Simulation summary

Sc<sub>2</sub>InN<sub>3</sub> [I4/mmm, no. 139], at p = 10 GPa by HSE06 → theoretical direct band gap 1.599 eV
ilmenite-type sodium niobate [R-3, no. 148], biaxially strained by +2% in the (0001) plane by vdW-DF2 → theoretical direct band gap 3.755 eV; vs experiment: unstrained NaNbO3 (Pbcm): smallest direct gap 4.45 eV (295 K, spectroscopic ellipsometry)
Be<sub>2</sub>Zn<sub>3</sub>CdSe<sub>2</sub>Te<sub>4</sub> [C2, no. 5] by HSE06 → theoretical direct band gap 2.196 eV
LiMgGaO<sub>3</sub> [Imm2, no. 44], lattice fixed to that of LiMgInO<sub>3</sub> by PBEsol → theoretical direct band gap 2.441 eV
Ir4P4Te3S [R3], -1.5% biaxial strain in the (0001) plane by LDA → theoretical direct band gap 1.472 eV
SnHfSSe<sub>3</sub> [P3m1, no. 156] by sX-LDA → theoretical direct band gap 1.639 eV
Be<sub>3</sub>ZnSe<sub>4</sub> [P-43m, no. 215], at p = 8 GPa by TASK → theoretical direct band gap 3.794 eV
magnesium germanium phosphide [P-4m2, no. 115] by HSE03 → theoretical direct band gap 0.904 eV; vs experiment: MgGeP2 (sphalerite, F-43m): band gap 2.0 eV
tetragonal CHN, at p = 3 GPa by HSE06+D3 → theoretical direct band gap 7.889 eV
tetradymite-type Bi<sub>2</sub>Te<sub>2</sub>Se [R-3m, no. 166] by evGW@r2SCAN → theoretical direct band gap 0.691 eV; vs experiment: band gap 0.3 eV (kawazulite, rhombohedral tetradymite-type, single crystal, 295 K, infrared reflectance with Kramers-Kronig analysis)
Ge<sub>2</sub>N<sub>2</sub>O [Cmc2<sub>1</sub>, no. 36], uniaxial [010] strain of +2% by PBEsol → theoretical direct band gap 2.836 eV
CaZn3SSe3 [P3m1] by DD-RSH-CAM → theoretical direct band gap 3.086 eV